tetragonal Al3Ni2Ru3Ti2 (P4mm), (110) surface plane, 4.3 Å film | GGA-PBEsol | work function Φ 4.65 eV
tetragonal ordered In0.25Ga0.75N (P-4m2), neutral In vacancy, 32-atom cell | mTASK | theoretical max. energy gap near EF 0.378 eV | theoretical energy gap between occupied and unoccupied states 0.000 eV [observed: In0.25Ga0.75N (alloy, P63mc): band gap 2.55 eV (film, 105 nm, 295 K, optical transmission)]
ZrAuGe2 (P4/mmm), Pd substituting for Au, 1 in 8 | r²SCAN+SOC | density of states N(E) averaged over approximately EF ± 0.4 eV 0.419 states/eV per atom
hexagonal Y5Ge3 (P63/mcm), Mg dopant on a Ge site, 1 in 12 | r²SCAN+D3(BJ)-ATM | substitution energy E_sub 3.30 eV
tetragonal Ni4Mg2C (I41/amd), (001) surface plane, 5.6 Å film | BEEF-vdW (remark: doubtful: it includes the strain energy of another functional's geometry) | surface energy γ 1.40 J/m^2
SnSe2, Bi substituting for Se in a sheet, 1 in 24 | PET-MAD-S 1.6 (machine-learned potential) | substitution energy E_sub 1.88 eV
rhombohedral Zr2Al4C5 (R-3m), Ru dopant on a Zr site, 1 in 8 | MS1 (remark: doubtful: it includes the strain energy of another functional's geometry) | substitution energy E_sub 4.15 eV
Nb4ZnSi (P4/mcc), (101) surface, 7.8 Å film | HSE12 (remark: doubtful: it includes the strain energy of another functional's geometry) | surface energy γ 2.52 J/m^2